Calculated properties

Formula  Space group  System  Functional  Calculated band gap E_g [eV]  experiment
TiMoSe2Te2  P3m1  -  HSE  0.00  -
TiCrAu10  Pmmm  1/1 SL  GGA-PBEsol  0.00  -
Hf3Zr3CN  P312  2/2 SL  GGA-PBEsol  0.00  -
MoWBC2  Imm2  1 + 1 superlattice  optPBE-vdW  0.00  -
InAl2NAs2  P3m1  -  HSE12s  0.00  -
Zr2MoWSe8  Pm  2 + 2 superlattice  r2SCAN+D3(BJ)  0.00  -
GaAlSeS  -  two-dimensional (2D) nanosheet, bilayer, 180° twist, Se on top of S  r2SCAN+D3(BJ)  1.81  -
L21 FeCo2Ga  -  -  PBEsol+DMFT  0.00  band gap 0 eV (metallic, no gap)